Relaxed structures from a DFT study of Ir on Sr's site in SrBi2Ta2O9 (Cmc21)

They can include metastable forms and reference structures, such as a clean host or a free molecule. Learned potentials proposed many of the starting structures, and made any amorphous part.

A periodic cell (Bi16IrO72Sr7Ta16, atomic moments summing to 0.9 μB), relaxed in r2SCAN with forces of up to 0.52 eV/Å left:
112
Lattice="0 0 -11.1166 0 11.1055 -5.5583 12.5713 -2.7764 0" pbc="T T T"
O 10.388 8.328 -15.417
O 1.673 8.461 -15.376
O 6.315 8.428 -15.083
O 8.635 4.573 -14.138
O 0.012 6.701 -14.082
O 3.927 7.354 -14.11
Ta 10.478 4.19 -14.002
Ta 2.08 6.93 -14.004
Sr 12.538 6.996 -14.012
Bi 5.018 4.013 -13.489
Bi 7.53 6.803 -13.521
Bi 5.004 9.556 -13.522
O 2.127 5.383 -12.838
O 10.467 2.787 -12.672
O 10.432 8.321 -12.666
O 10.86 5.564 -12.644
O 1.698 8.222 -12.586
O 1.679 2.623 -12.526
O 6.316 2.72 -12.314
O 6.268 5.49 -12.311
O 6.281 8.255 -12.32
O 3.924 3.786 -11.357
O 8.617 1.049 -11.305
O 0.012 4.463 -11.302
O 8.607 6.608 -11.282
O 3.939 9.358 -11.335
Ta 2.08 9.715 -11.275
O 0.013 9.959 -11.329
Ta 10.487 1.35 -11.212
Ta 2.057 4.156 -11.194
Sr 12.522 4.183 -11.2
Ta 10.453 6.965 -11.229
Bi 7.544 -1.19 -10.725
Bi 5.013 1.581 -10.731
Bi 7.529 4.353 -10.736
Bi 5.014 7.132 -10.741
O 1.94 0.273 -10.183
O 2.146 5.741 -10.053
O 10.472 2.836 -9.901
O 10.848 5.592 -9.852
O 10.571 8.393 -9.89
O 10.836 0.076 -9.813
O 1.718 8.453 -9.808
O 1.764 2.993 -9.702
O 6.269 0.111 -9.541
O 6.289 2.885 -9.543
O 6.243 5.649 -9.535
O 6.292 8.429 -9.545
O 3.924 1.7 -8.586
Ta 10.487 -1.363 -8.493
O 8.615 -0.978 -8.537
Ta 2.047 1.427 -8.475
O 8.608 4.543 -8.518
O 0.014 6.722 -8.523
Ta 2.095 6.944 -8.473
Sr 12.521 6.91 -8.469
O 3.937 7.348 -8.522
O 12.548 -1.59 -8.383
Sr 12.524 1.395 -8.413
Ta 10.451 4.18 -8.439
Bi 7.554 1.198 -7.983
Bi 5.022 4.001 -7.96
Bi 7.514 6.775 -7.955
Bi 5.055 9.573 -7.982
O 2.132 -0.187 -7.351
O 2.119 5.397 -7.263
O 10.27 8.229 -7.177
O 10.823 -0.013 -7.057
O 10.483 2.737 -7.112
O 10.88 5.524 -7.059
O 1.741 2.657 -6.998
O 1.691 8.195 -6.978
O 6.263 -0.07 -6.762
O 6.292 2.68 -6.78
O 6.248 5.458 -6.764
O 6.295 8.25 -6.752
O 12.557 7.33 -5.85
Sr 12.522 -1.386 -5.689
O 8.606 1.019 -5.718
O 3.95 3.788 -5.744
Ta 2.1 4.161 -5.677
O 0.017 4.372 -5.732
O 8.586 6.54 -5.737
Ta 10.414 6.954 -5.67
Ta 2.142 9.64 -5.713
Ta 10.455 1.347 -5.646
Sr 12.527 4.11 -5.646
O 3.98 9.385 -5.638
Bi 7.526 -1.205 -5.198
Bi 5.069 1.578 -5.229
Bi 7.54 4.342 -5.169
Bi 5.039 7.125 -5.162
O 2.085 0.204 -4.551
O 2.118 5.703 -4.482
O 10.904 -0.001 -4.276
O 10.48 2.816 -4.34
O 10.926 5.599 -4.327
O 1.708 2.861 -4.215
O 6.256 0.089 -3.983
O 6.303 2.87 -3.982
O 6.275 5.663 -3.977
O 8.583 -1.018 -3
Ta 2.181 1.378 -2.958
O 3.988 1.79 -2.907
Ta 10.409 -1.371 -2.823
Sr 12.548 1.371 -2.826
O 0.007 1.112 -2.704
Bi 7.539 1.244 -2.386
O 2.346 -0.369 -1.923
O 10.778 0.031 -1.55
O 6.277 -0.07 -1.204
Ir 0.756 0.866 -0.742

A periodic cell (Bi16IrO72Sr7Ta16, atomic moments summing to 0.9 μB), relaxed in r2SCAN with forces of up to 0.56 eV/Å left:
112
Lattice="0 0 -11.1166 0 11.1055 -5.5583 12.5713 -2.7764 0" pbc="T T T"
O 10.391 8.345 -15.449
O 1.679 8.366 -15.397
O 6.295 8.432 -15.097
O 8.611 4.583 -14.133
O 3.951 7.351 -14.114
O 12.564 3.918 -14.003
Ta 10.456 4.207 -14.037
Ta 2.105 6.984 -14.035
Sr 12.564 6.951 -13.997
Bi 5.042 4.007 -13.561
Bi 7.533 6.776 -13.533
Bi 5.029 9.55 -13.522
O 10.305 2.659 -12.791
O 2.231 5.421 -12.799
O 10.412 8.258 -12.724
O 1.568 2.659 -12.562
O 10.835 5.497 -12.61
O 1.724 8.266 -12.607
O 6.284 2.699 -12.323
O 6.268 5.47 -12.33
O 6.308 8.255 -12.321
O 12.547 1.886 -11.449
O 8.623 0.964 -11.314
Ta 10.424 1.46 -11.266
O 3.931 3.753 -11.298
Ta 2.136 4.231 -11.268
O 8.597 6.56 -11.315
O 12.566 7.167 -11.298
O 3.961 9.337 -11.315
Ir 12.567 -0.35 -11.215
Sr 12.566 4.282 -11.185
Ta 10.437 6.937 -11.23
Ta 2.118 9.716 -11.23
Bi 7.54 -1.199 -10.739
Bi 5.013 1.572 -10.743
Bi 7.524 4.359 -10.746
Bi 5.039 7.147 -10.728
O 2.126 5.61 -9.956
O 10.413 8.414 -9.963
O 2.169 0.022 -9.9
O 11 0.007 -9.89
O 1.56 2.783 -9.887
O 10.407 2.829 -9.944
O 10.841 5.609 -9.834
O 1.719 8.391 -9.83
O 6.264 0.106 -9.538
O 6.281 2.884 -9.549
O 6.268 5.657 -9.54
O 6.299 8.446 -9.534
O 8.678 -0.913 -8.599
O 3.877 1.863 -8.6
O 12.564 3.919 -8.555
Ta 10.509 -1.392 -8.466
Ta 2.047 1.385 -8.464
O 8.609 4.553 -8.52
O 3.949 7.319 -8.533
O 12.564 -1.658 -8.36
Sr 12.567 1.426 -8.36
Ta 10.459 4.197 -8.42
Sr 12.562 6.946 -8.407
Ta 2.096 6.972 -8.421
Bi 7.537 1.23 -7.964
Bi 5.016 4.003 -7.972
Bi 7.564 6.764 -7.94
Bi 5.002 9.539 -7.925
O 2.144 -0.085 -7.179
O 10.46 2.693 -7.183
O 2.106 5.458 -7.194
O 10.41 8.183 -7.229
O 10.848 -0.035 -7.061
O 1.711 2.733 -7.055
O 10.883 5.476 -7.052
O 1.679 8.244 -7.049
O 6.278 -0.089 -6.764
O 6.261 2.678 -6.774
O 6.272 5.469 -6.766
O 6.297 8.239 -6.755
O 8.6 1.035 -5.752
O 8.659 6.515 -5.779
O 3.902 9.299 -5.787
Sr 12.561 -1.391 -5.665
Ta 10.452 1.364 -5.669
O 12.566 1.628 -5.736
O 3.955 3.799 -5.74
Ta 2.102 4.143 -5.665
Ta 10.516 6.981 -5.67
O 12.567 7.118 -5.742
Ta 2.043 9.761 -5.67
Sr 12.563 4.159 -5.64
Bi 7.527 -1.192 -5.175
Bi 5.012 1.595 -5.185
Bi 7.553 4.381 -5.201
Bi 5.011 7.143 -5.194
O 2.144 0.096 -4.418
O 10.482 2.858 -4.398
O 2.083 5.643 -4.407
O 10.854 0.062 -4.27
O 1.699 2.844 -4.265
O 10.887 5.586 -4.285
O 6.26 0.117 -3.986
O 6.289 2.881 -3.983
O 6.264 5.655 -3.99
O 12.564 -1.669 -3.088
Ta 10.504 -1.411 -2.885
O 8.673 -0.944 -2.936
Ta 2.049 1.365 -2.888
Sr 12.563 1.432 -2.943
O 3.881 1.827 -2.945
Bi 7.513 1.22 -2.428
O 2.145 -0.155 -1.683
O 10.995 -0.114 -1.447
O 6.263 -0.087 -1.202

A periodic cell (Bi16IrO72Sr7Ta16, charge -1), relaxed in r2SCAN with forces of up to 0.54 eV/Å left:
112
Lattice="0 0 -11.1166 0 11.1055 -5.5583 12.5713 -2.7764 0" pbc="T T T"
O 10.354 8.344 -15.431
O 1.709 8.46 -15.439
O 6.307 8.442 -15.067
O 8.635 4.581 -14.146
O 0.001 6.709 -14.108
Ta 2.079 6.981 -14.051
O 3.935 7.359 -14.086
Sr 0.004 9.777 -14.054
Ta 10.485 4.19 -14.01
Bi 4.986 4.005 -13.492
Bi 7.521 6.803 -13.512
Bi 4.988 9.563 -13.516
O 2.1 5.415 -12.828
O 10.468 2.778 -12.694
O 10.86 5.56 -12.652
O 10.402 8.312 -12.681
O 1.679 8.252 -12.617
O 1.67 2.592 -12.492
O 6.306 2.732 -12.313
O 6.258 5.498 -12.302
O 6.271 8.264 -12.322
O 3.918 3.799 -11.372
O 8.612 1.068 -11.31
O 0 4.462 -11.306
O 8.605 6.596 -11.29
O 12.559 7.184 -11.343
O 3.926 9.371 -11.329
Ta 2.066 9.716 -11.264
Ta 10.485 1.354 -11.211
Ta 2.05 4.162 -11.218
Sr 12.534 4.182 -11.215
Ta 10.453 6.964 -11.242
Bi 7.532 -1.191 -10.71
Bi 5.02 1.573 -10.736
Bi 7.517 4.352 -10.732
Bi 5.02 7.126 -10.741
O 1.904 0.27 -10.154
O 2.138 5.728 -10.038
O 10.46 2.852 -9.927
O 10.84 5.593 -9.857
O 10.563 8.396 -9.899
O 10.821 0.09 -9.804
O 1.689 8.43 -9.84
O 1.768 3.005 -9.701
O 6.326 8.383 -9.566
O 6.26 0.113 -9.527
O 6.283 2.879 -9.54
O 6.228 5.633 -9.528
O 3.916 1.69 -8.58
Ta 10.483 -1.361 -8.487
O 8.607 -0.965 -8.523
Ta 2.041 1.437 -8.482
O 12.569 3.935 -8.535
O 8.602 4.533 -8.52
Ta 2.085 6.927 -8.461
Sr 12.498 6.902 -8.489
O 3.924 7.356 -8.511
O 12.528 -1.584 -8.378
Sr 12.533 1.391 -8.399
Ta 10.448 4.175 -8.442
Bi 7.543 1.199 -7.962
Bi 7.507 6.775 -7.95
Bi 5.005 3.998 -7.947
Bi 5.03 9.586 -7.94
O 2.114 -0.155 -7.325
O 2.095 5.434 -7.225
O 10.251 8.217 -7.19
O 10.481 2.717 -7.133
O 10.874 5.516 -7.064
O 10.821 -0.021 -7.043
O 1.723 2.679 -7.005
O 1.637 8.255 -7.032
O 6.27 2.671 -6.772
O 6.237 5.451 -6.769
O 6.248 -0.068 -6.75
O 6.331 8.231 -6.699
O 3.95 3.789 -5.754
O 12.529 7.327 -5.832
Ta 2.147 9.742 -5.84
Sr 12.539 -1.39 -5.667
O 8.603 1.028 -5.716
Sr 12.559 4.126 -5.654
O 0.012 4.373 -5.705
O 8.59 6.511 -5.738
Ta 10.415 6.958 -5.671
Ta 10.453 1.35 -5.644
Ta 2.09 4.108 -5.617
O 3.993 9.395 -5.636
Bi 7.508 -1.22 -5.186
Bi 5.044 1.584 -5.203
Bi 7.537 4.357 -5.159
Bi 5.032 7.148 -5.167
O 2.018 0.175 -4.52
O 2.126 5.679 -4.457
O 10.461 2.834 -4.364
O 10.898 0.003 -4.267
O 10.925 5.609 -4.331
O 1.731 2.827 -4.197
O 6.25 0.098 -3.978
O 6.293 2.875 -3.973
O 6.274 5.679 -3.982
O 8.578 -1.017 -2.999
O 3.974 1.843 -2.878
Ta 10.405 -1.371 -2.822
Ta 2.197 1.237 -2.836
Sr 0.003 4.132 -2.822
O 0.003 1.102 -2.689
Bi 7.526 1.253 -2.378
O 2.784 -0.532 -2.093
O 10.766 0.026 -1.546
O 6.266 -0.038 -1.171
Ir 0.738 0.843 -0.721

A periodic cell (Bi16IrO72Sr7Ta16, charge -1), relaxed in r2SCAN with forces of up to 0.36 eV/Å left:
112
Lattice="0 0 -11.1166 0 11.1055 -5.5583 12.5713 -2.7764 0" pbc="T T T"
O 10.366 8.325 -15.409
O 1.711 8.461 -15.44
O 6.307 8.444 -15.069
O 8.637 4.575 -14.148
O 0.007 6.71 -14.103
Ta 2.081 6.982 -14.051
O 3.939 7.362 -14.093
Sr 0.007 9.776 -14.06
Ta 10.484 4.191 -14.009
Bi 4.981 4.003 -13.486
Bi 7.516 6.807 -13.518
Bi 4.986 9.567 -13.519
O 2.108 5.416 -12.832
O 10.47 2.797 -12.67
O 10.863 5.573 -12.659
O 10.411 8.332 -12.658
O 1.686 8.251 -12.616
O 1.675 2.594 -12.494
O 6.309 2.733 -12.312
O 6.258 5.496 -12.31
O 6.269 8.262 -12.326
O 3.923 3.797 -11.37
O 8.618 1.059 -11.305
O 0.007 4.464 -11.306
O 8.608 6.598 -11.288
O 12.567 7.183 -11.341
O 3.932 9.37 -11.326
Ta 2.069 9.719 -11.264
Ta 10.49 1.352 -11.213
Ta 2.052 4.163 -11.216
Sr 12.539 4.184 -11.219
Ta 10.455 6.963 -11.242
Bi 7.538 -1.187 -10.719
Bi 5.015 1.575 -10.735
Bi 7.516 4.356 -10.736
Bi 5.011 7.136 -10.739
O 1.909 0.272 -10.155
O 2.145 5.732 -10.043
O 10.468 2.833 -9.904
O 10.846 5.584 -9.863
O 10.568 8.381 -9.882
O 10.835 0.077 -9.814
O 1.697 8.431 -9.84
O 1.775 3.008 -9.699
O 6.323 8.39 -9.565
O 6.264 0.115 -9.53
O 6.286 2.879 -9.539
O 6.229 5.637 -9.531
O 3.922 1.692 -8.58
Ta 10.488 -1.36 -8.489
O 8.614 -0.964 -8.531
Ta 2.044 1.435 -8.481
O 8.607 4.532 -8.521
O 0.006 6.713 -8.535
Ta 2.088 6.927 -8.459
Sr 12.509 6.9 -8.491
O 3.928 7.364 -8.511
O 12.537 -1.584 -8.376
Sr 12.537 1.393 -8.402
Ta 10.452 4.176 -8.443
Bi 7.543 1.202 -7.969
Bi 5 3.997 -7.951
Bi 7.503 6.779 -7.953
Bi 5.025 9.588 -7.943
O 2.125 -0.163 -7.334
O 2.106 5.422 -7.234
O 10.243 8.239 -7.166
O 10.827 -0.008 -7.054
O 10.49 2.737 -7.11
O 10.879 5.529 -7.071
O 1.73 2.67 -7
O 1.641 8.238 -7.024
O 6.252 -0.068 -6.754
O 6.272 2.672 -6.773
O 6.237 5.451 -6.772
O 6.325 8.234 -6.707
O 3.956 3.787 -5.756
O 12.533 7.331 -5.833
Ta 2.143 9.745 -5.843
Sr 12.539 -1.39 -5.667
O 8.609 1.026 -5.714
Sr 12.557 4.123 -5.654
O 0.021 4.369 -5.706
O 8.592 6.511 -5.737
Ta 10.417 6.955 -5.671
Ta 10.458 1.348 -5.643
Ta 2.094 4.108 -5.617
O 3.993 9.415 -5.645
Bi 7.516 -1.213 -5.186
Bi 5.047 1.585 -5.205
Bi 7.534 4.358 -5.165
Bi 5.028 7.151 -5.165
O 2.026 0.187 -4.535
O 2.128 5.681 -4.462
O 10.906 -0.006 -4.275
O 10.474 2.814 -4.34
O 10.927 5.597 -4.337
O 1.744 2.828 -4.194
O 6.257 0.103 -3.982
O 6.291 2.876 -3.973
O 6.272 5.682 -3.987
O 8.586 -1.011 -3.006
O 3.981 1.818 -2.863
Ta 10.413 -1.372 -2.821
Ta 2.197 1.236 -2.836
Sr 0.011 4.131 -2.826
O 0.005 1.099 -2.688
Bi 7.527 1.256 -2.385
O 2.743 -0.56 -2.12
O 10.773 0.04 -1.557
O 6.272 -0.036 -1.175
Ir 0.749 0.845 -0.723

A periodic cell (Bi16IrO72Sr7Ta16, atomic moments summing to 0.9 μB), relaxed in r2SCAN with forces of up to 0.51 eV/Å left:
112
Lattice="0 0 -11.1166 0 11.1055 -5.5583 12.5713 -2.7764 0" pbc="T T T"
O 10.38 8.337 -15.448
O 1.671 8.351 -15.41
O 6.29 8.433 -15.102
O 8.603 4.571 -14.123
O 3.945 7.344 -14.115
O 12.557 3.919 -14.01
Ta 10.45 4.205 -14.044
Ta 2.097 6.982 -14.043
Sr 12.558 6.953 -14.011
Bi 5.034 4.002 -13.564
Bi 7.528 6.771 -13.531
Bi 5.026 9.548 -13.528
O 10.338 2.66 -12.779
O 2.199 5.441 -12.773
O 10.399 8.26 -12.725
O 1.555 2.674 -12.579
O 10.829 5.5 -12.621
O 1.714 8.282 -12.623
O 6.279 2.696 -12.332
O 6.257 5.468 -12.331
O 6.3 8.251 -12.325
O 12.556 1.883 -11.353
O 8.614 0.972 -11.306
Ta 10.412 1.457 -11.26
O 3.924 3.741 -11.318
Ta 2.129 4.231 -11.26
O 8.589 6.555 -11.322
O 12.555 7.166 -11.302
O 3.955 9.338 -11.317
Ir 12.553 -0.358 -11.236
Sr 12.559 4.281 -11.206
Ta 10.432 6.938 -11.238
Ta 2.113 9.715 -11.237
Bi 5.01 1.572 -10.756
Bi 7.535 -1.199 -10.749
Bi 7.513 4.361 -10.748
Bi 5.036 7.148 -10.729
O 10.406 8.409 -9.966
O 2.158 0.002 -9.882
O 10.99 -0.006 -9.903
O 1.548 2.767 -9.905
O 10.371 2.824 -9.935
O 2.175 5.593 -9.929
O 10.834 5.603 -9.844
O 1.711 8.377 -9.846
O 6.272 2.883 -9.555
O 6.256 0.102 -9.542
O 6.262 5.659 -9.542
O 6.293 8.451 -9.538
O 8.671 -0.912 -8.602
O 3.867 1.866 -8.607
O 12.561 3.915 -8.572
Ta 10.502 -1.393 -8.472
Ta 2.038 1.384 -8.472
O 8.602 4.561 -8.516
O 3.944 7.339 -8.521
O 12.555 -1.662 -8.359
Sr 12.557 1.427 -8.385
Ta 10.452 4.2 -8.427
Sr 12.559 6.949 -8.421
Ta 2.092 6.975 -8.426
Bi 7.534 1.224 -7.97
Bi 5.008 4.003 -7.979
Bi 7.557 6.761 -7.941
Bi 4.994 9.535 -7.931
O 2.142 -0.063 -7.16
O 10.462 2.704 -7.179
O 2.089 5.482 -7.172
O 10.395 8.186 -7.231
O 10.843 -0.029 -7.073
O 1.698 2.749 -7.074
O 10.885 5.482 -7.062
O 1.665 8.26 -7.061
O 6.27 -0.089 -6.771
O 6.253 2.677 -6.781
O 6.265 5.467 -6.767
O 6.291 8.24 -6.756
O 8.594 1.033 -5.762
O 8.654 6.506 -5.786
O 3.895 9.296 -5.787
Sr 12.555 -1.393 -5.676
Ta 10.448 1.364 -5.675
O 12.558 1.627 -5.732
O 3.945 3.792 -5.749
Ta 2.092 4.139 -5.673
Sr 12.559 4.153 -5.654
Ta 10.512 6.982 -5.678
O 12.557 7.12 -5.737
Ta 2.037 9.759 -5.677
Bi 7.523 -1.192 -5.177
Bi 5.009 1.591 -5.196
Bi 7.548 4.381 -5.205
Bi 5.008 7.14 -5.198
O 2.126 0.076 -4.401
O 10.468 2.85 -4.395
O 2.079 5.623 -4.389
O 10.848 0.056 -4.281
O 1.687 2.829 -4.28
O 10.877 5.578 -4.293
O 6.256 0.12 -3.993
O 6.283 2.875 -3.988
O 6.26 5.652 -3.992
O 12.551 -1.666 -3.089
O 8.664 -0.947 -2.952
O 3.872 1.827 -2.951
Ta 10.497 -1.41 -2.892
Ta 2.042 1.368 -2.891
Sr 12.555 1.432 -2.945
Bi 7.501 1.223 -2.441
O 2.14 -0.138 -1.667
O 10.978 -0.105 -1.461
O 6.258 -0.084 -1.208

A periodic cell (Bi16IrO72Sr7Ta16, charge +1), relaxed in r2SCAN with forces of up to 0.24 eV/Å left:
112
Lattice="0 0 -11.1166 0 11.1055 -5.5583 12.5713 -2.7764 0" pbc="T T T"
O 10.336 8.649 -15.758
O 1.661 8.337 -15.462
O 6.306 8.41 -15.126
O 12.562 3.928 -14.064
O 8.635 4.562 -14.13
O 3.949 7.32 -14.148
Ta 10.481 4.19 -14.031
Ta 2.117 6.953 -14.02
Sr 0.029 9.645 -13.966
Bi 5.048 3.977 -13.554
Bi 5.065 9.556 -13.567
Bi 7.542 6.757 -13.539
O 10.421 2.56 -12.874
O 10.413 8.145 -12.86
O 1.731 8.315 -12.664
O 10.841 5.429 -12.583
O 2.131 5.547 -12.631
O 6.321 2.71 -12.325
O 6.263 5.467 -12.324
O 6.316 8.251 -12.335
O 8.707 0.926 -11.406
O 12.534 1.72 -11.383
O 3.971 9.371 -11.352
Ta 10.54 1.416 -11.275
O 8.612 6.57 -11.335
O 12.553 7.156 -11.306
O 3.875 3.728 -11.202
Ta 2.042 4.117 -11.248
Ta 10.462 6.934 -11.205
Sr 0.037 6.98 -11.213
Ta 2.134 9.724 -11.242
Bi 7.524 -1.22 -10.807
Bi 5.037 1.597 -10.774
Bi 7.547 4.359 -10.768
Bi 5.055 7.135 -10.77
Ir 12.058 -1.393 -10.552
O 1.353 2.558 -10.084
O 10.417 2.87 -10.01
O 10.451 8.48 -10.044
O 1.738 8.331 -9.893
O 2.394 -0.054 -9.826
O 2.034 5.462 -9.805
O 10.835 5.633 -9.813
O 10.957 0.145 -9.721
O 6.274 0.105 -9.556
O 6.32 2.883 -9.554
O 6.293 5.671 -9.563
O 6.314 8.425 -9.55
O 12.545 -1.797 -8.617
O 3.893 1.934 -8.632
O 12.544 3.954 -8.555
O 8.568 -1.016 -8.483
Ta 2.11 1.39 -8.526
O 8.643 4.571 -8.492
O 3.928 7.313 -8.517
Sr 0.034 9.745 -8.471
Ta 10.368 -1.378 -8.369
Sr 0.022 4.238 -8.403
Ta 10.48 4.167 -8.435
Ta 2.085 6.975 -8.431
Bi 7.522 1.261 -7.98
Bi 5.042 4.031 -7.992
Bi 7.541 6.798 -8.009
Bi 5.033 9.562 -7.986
O 10.425 8.035 -7.387
O 10.479 2.634 -7.233
O 1.662 2.784 -7.187
O 2.065 0.019 -7.138
O 2.046 5.572 -7.073
O 1.598 8.34 -7.074
O 10.866 -0.15 -6.99
O 10.952 5.471 -6.996
O 6.286 -0.089 -6.783
O 6.291 2.7 -6.787
O 6.295 5.501 -6.768
O 6.315 8.267 -6.781
O 8.631 0.996 -5.769
O 3.951 3.791 -5.826
O 3.948 9.294 -5.813
O 12.55 1.579 -5.733
Ta 2.11 4.117 -5.69
O 8.642 6.616 -5.698
Ta 10.464 6.935 -5.734
Ta 2.135 9.754 -5.665
Sr 0.046 1.362 -5.628
Ta 10.477 1.37 -5.628
Sr 0.035 6.866 -5.644
O 0.019 10.411 -5.563
Bi 7.542 -1.181 -5.223
Bi 5.014 1.556 -5.165
Bi 7.524 4.336 -5.2
Bi 5.044 7.108 -5.22
O 10.459 2.924 -4.481
O 2.124 0.017 -4.367
O 1.739 2.751 -4.378
O 2.081 5.527 -4.314
O 10.909 5.682 -4.276
O 10.851 0.125 -4.164
O 6.292 0.095 -3.996
O 6.282 2.893 -4.01
O 6.248 5.621 -3.98
O 0.031 1.139 -3.074
O 3.962 1.755 -3.035
O 8.716 -0.94 -2.867
Ta 2.094 1.397 -2.855
Sr 0.073 4.172 -2.901
Ta 10.548 -1.41 -2.825
Bi 7.601 1.181 -2.403
O 2.208 -0.081 -1.622
O 1.768 2.838 -1.641
O 11.068 -0.401 -1.19
O 6.278 -0.084 -1.227
